Simulation summary

HSE06+D3 run on ordered Ga0.625Al0.375Te0.125Se0.875 (P3m1) finished: volume = 25.9 Å³/atom
r²SCAN run on Mg3YTe4 (Cmmm) finished: volume = 27.6 Å³/atom
r2SCAN-L run on SrRh2S6 (P-31m) finished: volume = 20.4 Å³/atom
SevenNet-l3i5 (machine-learned potential) run on TiNbMoCu (Pmmm) finished: volume = 15.8 Å³/atom
OFR2 run on Hf2TiRu (P4/mmm) finished: volume = 17.9 Å³/atom
GGA-PBEsol run on Sb3Se4 (P6_3/m) finished: volume = 26.8 Å³/atom
GGA-PBEsol run on ordered In0.6Al0.4P0.6As0.4 (R3m) finished: volume = 24.4 Å³/atom
r²SCAN run on Sc4CoGa3 (Pmm2) finished: volume = 18.6 Å³/atom
r²SCAN run on Cd8Ge (I4/mmm) finished: volume = 21.5 Å³/atom
PET-MAD-S 1.6 (machine-learned potential) run on Mg6RhPt5 (Cmmm), uniaxial [010] strain of -1.5% finished: volume = 15.3 Å³/atom
rigid-ion Morse (force field) run on SrSc2O4 (Ama2) finished: volume = 18.3 Å³/atom
GGA-PBEsol run on ordered PbS0.4Se0.2Te0.4 (I4mm), (110)-plane biaxial strain: +1.6% finished: volume = 30.6 Å³/atom
GGA-PBEsol run on AlWTiHf2N5 (Imm2), uniaxial [010] strain of -1% finished: volume = 10.1 Å³/atom
GGA-PBEsol run on Fe2Sb3 (R-3c), (0001)-plane biaxial strain: -1.5% finished: volume = 18.5 Å³/atom
GGA-PBEsol run on ordered Ta0.5Nb0.5Co2Mo (P-4m2) finished: volume = 13.1 Å³/atom
LDA run on ordered K0.5Li0.5NbO3 (R3) finished: volume = 14.1 Å³/atom
GGA-PBEsol run on Al2Cu (I4_1/amd) finished: volume = 14.8 Å³/atom; vs experiment: Al2Cu (I4/mcm): volume 14.96 Å³/atom (diffraction)
PET-OMat-S (machine-learned potential) run on TiCo4Al3 (P4/mmm), (110)-plane biaxial strain: +2.4% finished: volume = 12.3 Å³/atom
r2SCAN+D3(BJ) run on In4Ga2Te3Se3 (P3m1), at p = 4 GPa finished: volume = 27.7 Å³/atom
GGA-PBEsol run on Cr2As (Fm-3m) (remark: not the ground state) finished: volume = 14.7 Å³/atom; vs experiment: Cr2As (P4/nmm): volume 13.64 Å³/atom (diffraction)
PET-OMat-S (machine-learned potential) run on 3R β-CuCNS, (10-10)-plane biaxial strain: -3% finished: volume = 17.1 Å³/atom; vs experiment: unstrained CuCNS (Pbca): volume 16.53 Å³/atom (diffraction)
r2SCAN+D3(BJ) run on BiSbSeTe2 (C2), at p = 3 GPa finished: volume = 29.3 Å³/atom
GGA-PBEsol run on SrCaMgIn7 (P-4m2) finished: volume = 27.1 Å³/atom
HSE run on Mg5ZnSe3Te3 (P3m1), (11-20)-plane biaxial strain: -1.5% finished: volume = 28.7 Å³/atom